* CdZn2S3 (space group #119), under biaxial strain of +1.5% in the (001) plane: r²SCAN lattice strain Δd/d0 of the (001) planes -1.920 %
* Ti3Zr (space group #187): DFT-LDA average DOS within approximately ±0.2 eV of the Fermi level 1.103 states/eV per atom, average electron speed at the Fermi level 2.211 10⁵ m/s
* HgZn4Te5 (space group #160), uniaxially strained by +3% along [1-100]: GGA-PBEsol (remark: without LO-TO splitting) top zone-centre optical mode 193 cm^-1
* K2CdSnS4 (space group #82): DD-r2SCANH calculated VBM–CBM gap 3.80 eV; vs measured: K2CdSnS4 (monoclinic): band gap 2.2 eV
* MgGa2O4 (space group #63): MACE-MPA-0+D3(BJ) (machine-learned potential) formation energy -2.29 eV/atom
* HfSnO4 (space group Cmmm), at 7.5 GPa: GGA-PBEsol lowest zone-center optical phonon frequency (negative if imaginary) 76.56 cm^-1, directionally averaged lattice thermal conductivity κL at 300 K 29.39 W/m-K, directionally averaged lattice thermal conductivity at 300 K without isotope scattering 29.89 W/m-K
* MnP-type IrSi (space group #62): SevenNet-0 (machine-learned potential) volume 14.6 Å³/atom; vs measured: volume 13.99 Å³/atom (diffraction)
* YNbN2 (space group P63/mmc): optB86b-vdW formation energy -1.71 eV/atom
* Ba2SrCaCu (space group #123), lattice fixed to that of Ba2SrCaAg: HISS+SOC average DOS within approximately ±0.2 eV of the Fermi level 0.985 states/eV per atom
* SiC2N4 (space group Pn-3m): HSE cell length a 6.636 Å, density 1.229 g cm⁻³, average nearest-neighbor distance 1.266 Å
* Ba2SiO4 (space group #70), lattice fixed to that of Sr2SiO4: GGA-PBEsol low-frequency dielectric constant 8.9
* GaAl2N3 (space group #139), under biaxial strain of +1.6% in the (001) plane: mTASK calculated VBM–CBM gap 4.20 eV; vs measured: GaAl2N3 (alloy, P63mc): band gap 4.87 eV (film, optical transmittance and reflectance)
* IrRhZnGa (space group #216), under biaxial strain of +3% in the (110) plane: optB86b-vdW average DOS within approximately ±0.2 eV of the Fermi level 0.272 states/eV per atom, average electron speed at the Fermi level 8.322 10⁵ m/s, energy relative to the unstrained structure 24.26 meV/atom, average of the two in-plane principal stresses (tension taken as positive) 9.047 GPa
* Pb3O4 (space group #55): HSE calculated VBM–CBM gap 1.87 eV; vs measured: Pb3O4 (red lead, P42/mbc): band gap 2.14 eV
* Rb2AgAlI6 (space group #225): r²SCAN density 4.559 g cm⁻³, average nearest-neighbor distance 3.067 Å, cell length a 11.59 Å, average distance from the I site to the atoms in its nearest-neighbour shell 2.781 Å
* SnPb3F4Br4 (space group #8), uniaxially strained by +0.8% along [010]: HSE calculated VBM–CBM gap 3.32 eV
* Cd2GeSiAs4 (space group #82): PET-MAD-S 1.6 (machine-learned potential) bulk modulus B0 62 GPa
* Y2Cl3I3 (space group #174): HSE calculated VBM–CBM gap 3.32 eV
* ScZrSiGeAs2 (space group Pmm2): GGA-PBEsol average DOS within approximately ±0.4 eV of the Fermi level 0.516 states/eV per atom, maximum phonon frequency at Γ (simulation cell) 297.9 cm^-1, energy relative to the composition-weighted average of ScZrGe2As2 and ScZrSi2As2 in their P4mm forms 4.260 meV/atom
* Y3HfCu2 (space group #123): PET-OMat-S (machine-learned potential) lowest zone-center optical phonon frequency (negative if imaginary) 63.16 cm^-1
* Y2RhGe (space group #38): r2SCAN+rVV10 volume 22.0 Å³/atom
* Mn6Mo2W (space group #69): r2SCAN+rVV10 (remark: doubtful) volume 14.1 Å³/atom
* Ti3NiPd2Ge3 (space group #38), uniaxially strained by +4.5% along [100]: r²SCAN volume 15.2 Å³/atom
* SnPb3STe3 (space group #25): HSE volume 33.0 Å³/atom
* Ta2WSnTe8 (space group #156): rVV10 formation energy -0.07 eV/atom
* Cd4S2SeTe (space group #121): Stillinger-Weber (force field) volume 27.7 Å³/atom
* ScBN2 (space group #160): r²SCAN formation energy -0.86 eV/atom
* ZrTi5C6 (space group #123): PET-MAD-S 1.6 (machine-learned potential) formation energy -1.00 eV/atom
* Ag3Al5 (space group #38): EAM (force field) (remark: doubtful: it relaxed to a cell whose proportions differ from the given one's by over 8%) volume 16.7 Å³/atom
* Pd2Au (space group #139): HSE12 calculated VBM–CBM gap 0.00 eV
* CsNbCl6 (space group #148), under an applied pressure of 8 GPa: r²SCAN volume 22.8 Å³/atom
* InAl4N5 (space group Imm2): r²SCAN volume 11.3 Å³/atom